## triclinic C30H12O4 (P-1, triclinic), under 4 GPa
r2SCAN+rVV10 results
computed E_gap: 1.24 eV
experiment: C30H12O4 (P-1): optical gap = 2.2 eV (film, UV-vis absorption onset)

## B4NP2As (Pmm2)
HSE06 results
computed E_gap: 1.05 eV

## orthorhombic Mo3SiC (Cmcm, orthorhombic), lattice fixed to that of Ta3SiC
r2SCAN results
computed E_gap: 0.00 eV

## cubic HfPtNi4 (F-43m, cubic), +2.25% shear deformation between [001] and [110]
vdW-DF2 results
computed E_gap: 0.00 eV

## orthorhombic Sr2ZrPbO6 (Pmma, orthorhombic)
TPSSh results
computed E_gap: 2.99 eV

## trigonal TiSn2Pt2Se10 (P3m1, trigonal)
r2SCAN0 results
remark: doubtful
computed E_gap: 0.83 eV

## BiAlO3 (R-3c)
rMGGAC results
computed E_gap: 3.06 eV

## Ni4Pd3 (I4/mmm)
HSE06 results
computed E_gap: 0.00 eV

## monoclinic Pt3Ag7 (C2/m, monoclinic), under biaxial strain of +0.75% in the (001) plane
r2SCAN results
computed E_gap: 0.00 eV

## cubic manganese aluminum (Pm-3m, cubic), under biaxial strain of -0.5% in the (110) plane
HSE06 results
computed E_gap: 0.00 eV

## trigonal Ba3SrNb2O9 (P-3m1, trigonal)
r2SCAN results
computed E_gap: 3.45 eV

## monoclinic C12H8O2S (C2/c, monoclinic), under 1 GPa
SCC-DFTB+LJ (tight binding) results
computed E_gap: 3.53 eV

## C11H15AuCl2N2O2 (P1)
evGW0@r2SCAN results
computed E_gap: 4.34 eV

## Sr2CrTaO6 (P4/mbm), spins alternating (100) planes
HSE06 results
computed E_gap: 2.12 eV

## monoclinic GeTiO4 (C2, monoclinic)
HSE06 results
computed E_gap: 5.83 eV

## tetragonal YGe2TaO8 (I-4m2, tetragonal)
HSE03 results
computed E_gap: 5.06 eV

## tetragonal Cu3NbO4 (I-42m, tetragonal)
r2SCAN results
computed E_gap: 0.00 eV

## monoclinic HgSiSe (P21/m, monoclinic)
HSE06 results
computed E_gap: 0.00 eV

## Ga2Al3NP4 (R3m)
HSE06 results
computed E_gap: 1.12 eV

## monoclinic ordered Bi2S0.5Te2.5 (Cm, monoclinic)
HSEsol results
computed E_gap: 0.82 eV

## trigonal Fr2KI3 (P-3m1, trigonal), P3m1-ordered, unlike-pair fraction 17%
r2SCAN results
computed E_gap: 4.01 eV

## cubic UNi5 (F-43m, cubic)
GAM results
computed E_gap: 0.00 eV

## trigonal Sr2LaFe3O9 (P-3m1, trigonal), under biaxial strain of -1% in the (0001) plane
HSE06 results
computed E_gap: 0.00 eV

## monoclinic La3Hg2Sn4 (C2/m, monoclinic)
HSEsol+SOC results
computed E_gap: 0.00 eV

## BaAl4O7 (C2/c)
HSE12s results
computed E_gap: 5.74 eV

## Cd3S2Te (Cm)
evGW@r2SCAN results
computed E_gap: 1.59 eV

## tetragonal Fe2WCSn (P4/mmm, tetragonal), under biaxial strain of +1% in the (001) plane
HSE06 results
computed E_gap: 0.00 eV

## monoclinic ZrVMo2N4 (P2/m, monoclinic), P2/m-ordered, unlike-pair fraction 67%
HSE06 results
computed E_gap: 0.00 eV

## monoclinic C10F8 (P21/c, monoclinic), uniaxial [010] strain of +1.6%
HISS results
computed E_gap: 4.29 eV

## orthorhombic Cd2HgZnSe4 (Imm2, orthorhombic)
r2SCAN0 results
computed E_gap: 1.97 eV

## trigonal Ti4SnS7Se3 (P3m1, trigonal)
vdW-DF3-opt2 results
computed E_gap: 0.00 eV

## Rb2CdPb (Cmcm), on the lattice of Cs2CdPb
PBEsol+D3 results
computed E_gap: 0.00 eV